First-principles data

PET-OMat-S (machine-learned potential) gives Co1 Fe2 Ir6 in P-31m ((0001) in-plane biaxial strain of +1.5%) a volume per atom of 14.0 Å³/atom. PET-OMat-S (machine-learned potential) predicts that MgYCu2Ga2 in P-3m1 (remark: without LO-TO splitting) has a highest-frequency Γ mode without LO–TO splitting of 243 1/cm. SevenNet-0 (machine-learned potential) gives Cu1 Ga1 Nb4 in I422 a volume per atom of 16.7 Å³/atom. DFT (LDA) predicts that Ni1 Pt2 Zn1 in P4/mmm has an electronic density of states near the Fermi level (within about 0.2 eV) of 1.060 states/eV per atom, an average v_F of 3.322 10⁵ m/s and a maximum local spin moment of 0.000 Bohr magnetons. DFT-PBEsol predicts that Nb2 O6 Sr1 in C2/m has a m_e* of 1.09 m₀. PET-OMAD-S (machine-learned potential) gives Ag2 La1 Mg1 in R-3m a ΔH_f of -0.22 eV atom⁻¹. PET-MAD-S 1.6+D3(BJ) (machine-learned potential) gives P1 Ta1 in I4_1md a volume per atom of 15.4 Å³/atom. DFT-PBEsol predicts that rocksalt InTe has a volume per atom of 29.2 Å³/atom. As measured, InTe (Fm-3m) has a volume of 29.22 Å³/atom (diffraction).